First-principles data

A sheet of Fe2PCl was studied in DFT-PBE, where its net spin moment equals 1.3 μ_B/atom.
GaCr2AuO4 in #12 (-2% biaxial strain in the (001) plane) was studied in SevenNet-0 (machine-learned potential) (remark: not the ground state), where its elastic strain energy equals 7.267 meV/atom and its ⟨σ∥⟩ (tension positive) equals -4.957 GPa.
A nanosheet of ordered CrICl0.5Br1.5 (+1% biaxial strain in its plane) was studied in DFT-r2SCAN (remark: doubtful), where its valence band maximum below the vacuum level equals 6.8 eV.
Within DFT-PBEsol, ZnGa2S4 in I-4 (on the lattice of ZnGa2Se4) is found to have an electron effective mass m* of 0.20 mₑ.
GaHfP2F in P-6m2 was studied in PET-MAD-S 1.6 (machine-learned potential), where its elastic constant C11 equals 77.27 GPa, its elastic constant C12 equals 83.76 GPa, its elastic constant C13 equals 68.82 GPa, its elastic constant C33 equals 255.2 GPa and its elastic constant C44 equals 29.20 GPa.
A nanosheet of TaWSTe3 was studied in DFT (LDA), where its DOS within ~0.2 eV of EF equals 0.450 states/eV per atom.
NiPtCoFe in #47 (+1% biaxial strain in the (001) plane) was studied in PET-OMat-S (machine-learned potential), where its elastic strain energy equals 2.060 meV/atom and its ⟨σ∥⟩ (tension positive) equals 2.602 GPa.
Within DFT-r2SCAN, ordered In0.75Ga0.25N in #156 (on the lattice of In3ScN4) is found to have a wavenumber of the lowest-lying optical phonon at the Brillouin zone centre (negative if imaginary) of 68.79 1/cm.
alpha-gallium phosphate was studied in DFT-PBE (remark: doubtful: the differences between the cells may be largely numerical noise or rounding), where its hole effective mass (harmonic mean over directions) equals 6.589 mₑ.
CoRhMoTa in #47 (at 7.5 GPa) was studied in WC, where its DOS within ~0.2 eV of EF equals 0.860 states/eV per atom and its average Fermi velocity equals 4.831 10⁵ m/s.
Within PET-OMAD-S (machine-learned potential), ZrSr2GeS6 in #164 (at 4.5 GPa) is found to have a volume of 21 Å^3/atom.
Within GFN1-xTB (tight binding), InGa2N3 in #164 (+2% uniaxial strain along [11-20]) is found to have a volume of 12 Å^3/atom.
Within DFT-PBEsol, ordered In0.5Ga0.5P0.5Sb0.5 in #8 (-2.4% uniaxial strain along [001]) is found to have a maximum first-shell bond length around antimony of 2.860 Å and an average lateral strain of 0.834 %.
Within MACE-MPA-0 (machine-learned potential), Al2Ga5SbAs6 in #160 (at 6 GPa) is found to have a volume of 23 Å^3/atom.
Within DFT-r2SCAN, Pt2Si in P63/mmc (at 6 GPa) is found to have a DOS within ~0.2 eV of EF of 0.366 states/eV per atom.
ordered Mo0.25W0.75 in #225 (+1% biaxial strain in the (001) plane) was studied in PET-MAD-S 1.6 (machine-learned potential), where its volume equals 16 Å^3/atom.
Within LAK, Mn3IrN in Pm-3m (remark: doubtful) is found to have a DOS within ~0.2 eV of EF of 1.260 states/eV per atom.
Measurements on BTaO4 (I41/amd) find a volume of 8.82 Å³/atom (diffraction). BTaO4 in #141 was studied in SevenNet-0 (machine-learned potential), where its volume equals 9 Å^3/atom.
PbFCl-type lanthanum oxychloride was studied in GW (G0W0@PBEsol), where its calculated energy band gap equals 6.9 eV.
Within DFT-PBEsol, ordered Mg0.5Cd0.5GaAlO4 in #44 (+2% uniaxial strain along [100]) is found to have an elastic strain energy of 2.485 meV/atom and a uniaxial stress (tension positive) of 3.920 GPa.
Measurements on PdSe2 (Pbca) at ambient pressure find a volume of 21.20 Å³/atom (diffraction). Within PET-MAD-S 1.6 (machine-learned potential), PdSe2 in Pa-3 (at 3 GPa) is found to have a volume of 20 Å^3/atom.
In experiments on Fe0.5Ni0.5 (alloy, Fm-3m), the saturation moment per atom is 1.69 μB (experimental value quoted from Swartzendruber et al.). Within rev-vdW-DF2, FeNi in #187 is found to have a net spin moment of 1.5 μ_B/atom.
AlPt2YP in #129 was studied in DFT (LDA), where its DOS within ~0.2 eV of EF equals 0.665 states/eV per atom.
Experiment gives unstrained FeBr3 (R-3) an ordered moment of 4.9 μB (single crystal, for Fe, 4.8 K, single-crystal neutron diffraction). Within rev-vdW-DF2, iron(III) bromide (FeBr3) in #193 (on the lattice of FeCl3) is found to have a DOS within ~0.2 eV of EF of 0.624 states/eV per atom, an electron spin polarization in an energy window around EF of -93.30 % and a maximum atom-resolved spin moment of 0.944 Bohr magnetons.
Within DFT-PBE, K4SbTaO6 in #143 (-4.5% uniaxial strain along [0001], other dimensions held) is found to have a calculated lowest direct band-gap energy E_dir of 3.252 eV.
Within PBE+U, AuFeZr2F11 in C2/m is found to have a maximum atom-resolved spin moment of 3.800 Bohr magnetons.
Within DFT-PBE, Cd2SeS in Pmn21 (+1.5% biaxial strain in the (001) plane) (remark: doubtful) is found to have a static dielectric constant κ of 12.
Within PBE+D3(BJ), ordered NbSTe0.5Se0.5 in #160 (-1.5% biaxial strain in the (0001) plane) is found to have a DOS within ~0.4 eV of EF of 0.783 states/eV per atom and a ⟨σ∥⟩ (tension positive) of -3.291 GPa.
CdMgNF in #156 (+3% biaxial strain in the (0001) plane) was studied in DFT-PBEsol, where its volume equals 16 Å^3/atom.
Within DFT-r2SCAN, ZnMnSe2 in #164 is found to have a calculated energy band gap of 0.5 eV.
Within DFT-PBEsol, AlSi2O6 in C222 (-1% biaxial strain in the (001) plane) is found to have a DOS within ~0.2 eV of EF of 0.688 states/eV per atom, an elastic strain energy of 0.967 meV/atom and a ⟨σ∥⟩ (tension positive) of -0.797 GPa.
NbIn2SbO8 in #8 was studied in PBE0, where its calculated lowest direct band-gap energy E_dir equals 4.622 eV.